Simulation summary

compound	space group	theory	volume [Å³ per atom]	experiment
B2 TiPt	Pm-3m	DFT (r2SCAN)	15.8	volume 16.26 Å³/atom (diffraction)
Ca2NBr	R-3m	DFT (r2SCAN)	20.4	-
C15 TiFe<sub>2</sub>	-	DFT (r2SCAN)	13.3	TiFe2 (P63/mmc): volume 13.00 Å³/atom (diffraction)
CsSrGaH<sub>6</sub>	#216	r²SCAN+rVV10	16.5	-
Li<sub>2</sub>PtO<sub>2</sub>	#71	DFT-PBEsol	10.4	-
beryllium dichloride	#115	r²SCAN+rVV10	19.4	BeCl2 (Ibam): volume 22.58 Å³/atom (diffraction)
CsAcGeTe<sub>4</sub>	#4	r²SCAN+rVV10	40.1	-
zinc antimonite	#23	r²SCAN+rVV10	15.2	ZnSb2O4 (P42/mbc): volume 15.28 Å³/atom (diffraction)
Cu<sub>2</sub>GaRhO<sub>4</sub>	#166	DFT (r2SCAN)	11.3	-
AgP<sub>8</sub>I	#7	DFT (r2SCAN)	26.7	-
Ti<sub>2</sub>TaC<sub>3</sub>	#194	DFT (r2SCAN)	10.5	-
LiTmSn<sub>2</sub>	#123	DFT (r2SCAN)	22.8	-